DFT results

At the HSE06 + spin-orbit coupling level, p-type carriers in CdMg3Te4 [P-4m2, No. 115] shows a Seebeck coefficient at 600 K and a carrier concentration of 1e+18 cm⁻³ of 613 μV K⁻¹, a Seebeck coefficient at 600 K and a carrier concentration of 1e+19 cm⁻³ of 415 μV K⁻¹, a Seebeck coefficient at 600 K and a carrier concentration of 1e+20 cm⁻³ of 224 μV K⁻¹ and a Seebeck coefficient at 600 K and a carrier concentration of 1e+21 cm⁻³ of 80 μV K⁻¹.
According to r2SCAN+rVV10, CuZrF6·4H2O [P21/c] has a max. phonon frequency of 3587 1/cm, a maximum ωLO(Γ) of 3587 1/cm, an average phonon frequency of 866 1/cm, a Debye temperature from the mean phonon frequency of 1661 K, a maximum phonon gap width Δω_max of 1761 1/cm and a zero-point vibrational energy (ZPVE) of 161.0 meV/atom.
According to r²SCAN, Heusler SnTiFe2 [Fm-3m, No. 225] has a 1D u_rms(Fe) at 298 K of 0.073 Å, a 1D u_rms(Ti) at 298 K of 0.070 Å and a 1D u_rms(Sn) at 298 K of 0.068 Å.
According to r²SCAN, B1 ScN (remark: without LO-TO splitting) has a highest phonon wavenumber at q = 0 (without LO–TO splitting) of 300 1/cm. In the lab, ScN (Fm-3m) shows a highest zone-centre phonon of 340.7 cm⁻¹ (film, spectroscopic ellipsometry).
At the r2SCAN + spin-orbit coupling level, p-type carriers in Ca2VO7As [Cm, No. 8] shows a maximum S²σ/τ at room temperature of 9.0 ×10¹⁰ W/(m K² s), a maximum S²σ/τ at 600 K of 15 ×10¹⁰ W/(m K² s) and a maximum S²σ/τ at 900 K of 15 ×10¹⁰ W/(m K² s).
At the r²SCAN level, Gd3AuO6 [P-1] shows a F_vib(50 K) of 56 meV/atom, a F_vib(100 K) of 53 meV/atom, a F_vib(200 K) of 41 meV/atom, a F_vib(298 K) of 20 meV/atom, a F_vib(600 K) of -80 meV/atom and a F_vib(1000 K) of -271 meV/atom.
According to r²SCAN, In2AsP [I-42d, No. 122] has an orientationally averaged static dielectric constant ε(0) of 13.9, an average polar optical phonon (POP) energy of 36 meV and an average phonon energy of 22 meV.
At the r2SCAN + spin-orbit coupling level, p-type carriers in GaSiS3 [P-31m, No. 162] shows a Seebeck coefficient at 900 K and a carrier concentration of 1e+18 cm⁻³ of 761 μV K⁻¹, a Seebeck coefficient at 900 K and a carrier concentration of 1e+19 cm⁻³ of 563 μV K⁻¹, a Seebeck coefficient at 900 K and a carrier concentration of 1e+20 cm⁻³ of 364 μV K⁻¹ and a Seebeck coefficient at 900 K and a carrier concentration of 1e+21 cm⁻³ of 164 μV K⁻¹.